Calculated properties

PbSnO2 (space group P4/nmm), sheet, 3 layers by PBE0@PBE (remark: doubtful) => conduction band minimum below the vacuum level 2.01 eV
SnGe (space group Fmmm) by DFT-LDA => DOS near EF (about ±0.2 eV) 0.342 states/eV per atom, ⟨vF⟩ 9.804 10⁵ m/s
Sn3Au3CuAg (space group Pm), Cd on the Au site (CdAu) (site 3 of 3), 16.7% Cd-doped by DFT (r2SCAN) => DOS near EF (about ±0.4 eV) 0.370 states/eV per atom
Pt2GeSi(001) surface (space group P2_1), 5.4-Å-thick slab by r2SCAN+D3(BJ)-ATM+SOC => DOS near EF (about ±0.2 eV) 0.255 states/eV per atom
SnGeSSe3, free-standing 2D crystal by LAK (remark: doubtful) => ionization potential (IP) 6.11 eV
YAlO3 (space group R-3c), (11-20) surface, 10.6 Å film by DFT (PBE) => ionization potential (IP) 6.45 eV
NiNb4Si (space group P4/mcc) by DFT (PBEsol) => unit-cell edge length a 6.165 Å, unit-cell parameter c 4.924 Å, crystallographic density Dx 8.134 g/cc, average nearest-neighbor distance ⟨dNN⟩ 2.552 Å, average distance between Si and its 10 nearest neighbours 2.618 Å
zinc-blende BiTl(110) surface, 14.5-Å-thick slab by DFT (r2SCAN) => workfunction 4.30 eV
beta-manganese pyrovanadate by hybrid DFT (HSE06) (remark: not the ground state) => calculated VBM–CBM gap 1.38 eV [experimental value: band gap 1.75 eV (beta, monoclinic thortveitite-like, powder, UV-vis diffuse reflectance)]
SnGeF4 (space group C222_1) by DFT (PBEsol) => E_f -2.17 eV atom⁻¹
InScN2 (space group R-3m), Pb on the In site (PbIn), -2% equibiaxial strain in (0001) ∥ cubic {111}, replacing 1 in every 7 by r2SCAN+rVV10 => calculated maximum bandgap in the neighbourhood of the Fermi energy 0.861 eV, calculated energy gap between occupied and unoccupied states 0.000 eV
β-Ni2ThP2 by DFT (r2SCAN) => unit-cell edge length a 4.107 Å, unit-cell parameter c 8.957 Å [experimental value: a = 4.085, c = 9.08 Å (Guinier X-ray powder diffraction)]
Ga2Al3As4Sb (space group R3m) by PET-MAD-S 1.6 (machine-learned potential) => E_f -0.49 eV atom⁻¹
tetragonal stannous fluoride(001) surface, 10.2-Å-thick slab by DFT (PBEsol) => ionization potential (IP) 5.46 eV
Cd2SeTe (space group P3m1), Bi substituting for Te, 1 in 9 by DFT (PBE) => unit-cell edge length a 4.521 Å, unit-cell parameter c 7.506 Å, ⟨dNN⟩ (dopant site, 4-fold coordination) 2.880 Å, atomic volume change ΔΩ/Ω0 0.389 %
GaAlIn2Sb3As (space group P1), Si on the In site (SiIn) (next to 1 As and 3 Sb), 1-in-8 replacement by DFT-LDA (remark: doubtful: it includes the strain energy of another functional's geometry) => energy of substitution 1.03 eV
InSc2N3 (space group P-3m1), C on the N site (CN) (next to 3 In and 3 Sc), 1-in-12 replacement by MACE-MPA-0 (machine-learned potential) => energy of substitution 2.60 eV
orthorhombic germanium monosulfide, free-standing 2D crystal, 1-layer by rev-vdW-DF2 => average nearest-neighbor distance ⟨dNN⟩ 2.415 Å, height difference Δz between the highest and lowest atoms 2.592 Å, unit-cell edge length a 3.671 Å, b-axis length 4.330 Å
Hf3TiC2N2 (space group P4mm) by PET-OMAD-S (machine-learned potential) => GH 167.8 GPa, VRH Young's modulus 409.4 GPa, elastic modulus C11 458.7 GPa, elastic modulus C12 176.1 GPa, elastic modulus C13 93.08 GPa, elastic modulus C33 554.2 GPa
ruthenium dioxide(001) surface (space group P4_2/mnm), 4.6-Å-thick slab by DFT (PBE) => calculated VBM–CBM gap 0.00 eV [experimental value: bulk RuO2 (rutile, P42/mnm): band gap 0 eV (metallic, no gap)]
IrPtAu2 (space group P-6m2), (11-20) surface, 5.5 Å film by DFT-LDA => surface energy σ 1.85 J/m²
NiCoSi4(001) surface (space group C2/m), 19.3-Å-thick slab by DFT (PBEsol) => average nearest-neighbor distance ⟨dNN⟩ 2.286 Å, separation of the film's two opposite outermost atomic planes 18.33 Å, shortest interatomic contact 2.246 Å
NiAs-type CrSb (space group P63/mmc), (11-20) surface, 4.0 Å film by DFT (PBE) => DOS near EF (about ±0.4 eV) 0.513 states/eV per atom, DOS spin polarization near EF 66.03 %, maximum local spin moment 3.160 μB
Al2GaAsSb2(010) surface (space group Imm2), 12.7-Å-thick slab by DFT (r2SCAN) => ionization potential (IP) 5.01 eV
GaAl3Sb4 (space group P-43m) by DFT (PBEsol) => GH 29.35 GPa, VRH Young's modulus 74.44 GPa, elastic modulus C11 80.77 GPa, elastic modulus C12 39.89 GPa, elastic modulus C44 37.40 GPa
Mo3Te4Se2, free-standing 2D crystal by PET-OMAD-S (machine-learned potential) => E_f -0.38 eV atom⁻¹
In4Se3S, Cd on the In site (CdIn) (site 4 of 4) in a sheet, 6.25% Cd-doped by HSE06@PBE => conduction band minimum below the vacuum level 5.61 eV
2H β-gallium selenide, free-standing 2D crystal, 1-layer by PBE+D3(BJ)+SOC => ionization potential (IP) 5.82 eV [experimental value: GaSe (phase not stated): ionisation energy 5.4 eV]
TaSi3C4 (space group P3m1) by SevenNet-0 (machine-learned potential) => volume 11.3 A^3/atom
Ga2AlPAs2 (space group P3m1), (11-20) surface, 4.0 Å film by DFT (PBE) => conduction band minimum below the vacuum level 3.68 eV
ZrSiC2(11-20) surface (space group R3m), 6.6-Å-thick slab by PET-OMat-S (machine-learned potential) => surface energy σ 1.18 J/m²
PdNiGe2, (100) film, about 9 Å thick (on the ordered crystal's own axes) by DFT (PBE) => DOS near EF (about ±0.2 eV) 0.501 states/eV per atom